formula & system & theory & ionization potential (IP) [eV] & experiment \\
\hline
3R-molybdenum(IV) sulfide & freestanding sheet, 1 layer & PBE+D2 & 5.91 & MoS2 (2H monolayer, P63/mmc): ionisation energy 6.02 eV (monolayer, UPS) \\